compound, space group, case, observed, method, result
W5B21, P63/m, -, -, r2SCAN+rVV10, isotropic shear modulus 258 GPa; E (polycrystalline average) 600 GPa; Poisson's ratio of a randomly oriented polycrystal 0.163
gamma-CsPbI3, "Pnma, orthorhombic", -, formation enthalpy = -538.9 kJ/mol (solution calorimetry in DMSO), LAK, ΔE_f -1.18 eV atom⁻¹
Ga1 Y1, "Cmcm, orthorhombic", -, -, SCAN, net magnetic moment μ 0.12 Bohr magnetons per atom
Al1 C3 Nb4, "P6_3/mmc, hexagonal", -, -, DFT-HSE06, ΔE_f -0.70 eV atom⁻¹
defect chalcopyrite HgGa2S4, -, -, smallest direct gap = 2.84 eV, PBE+D3, theoretical smallest direct gap 1.66 eV
C14 ZrAl2, P63/mmc, -, -, revTPSS, atomic volume 17.4 A^3/atom
B5 Ba1 K1 O9, "P2_1/c, monoclinic", -, -, r2SCAN+D3, ΔE_f -2.76 eV atom⁻¹
Bi2 O6 Sr1, "P-31m, trigonal", -, volume = 15.77 Å³/atom (diffraction), rVV10, atomic volume 16.5 A^3/atom
beta-Ti3Au, "Pm-3n, cubic", -, volume = 16.54 Å³/atom (diffraction), PBE+D3, atomic volume 15.9 A^3/atom
Hg3 S4 Tl2, "C2/c, monoclinic", based on the r²SCAN-rVV10 crystal structure, optical gap = 2.05 eV (at an unstated temperature), r2SCAN0, theoretical band gap 3.18 eV
full-Heusler Ru2VGe, -, -, -, revPBE, site-resolved spin magnetic moment of V 0.99 μ_B
Al2 Mn3 O12 Si3, "Ia-3d, cubic", -, "bulk modulus = 170 GPa (spessartine, powder, 298 K, Birch fit with B' fixed at 5, high-pressure X-ray diffraction)", DFT-r2SCAN, compression modulus 179 GPa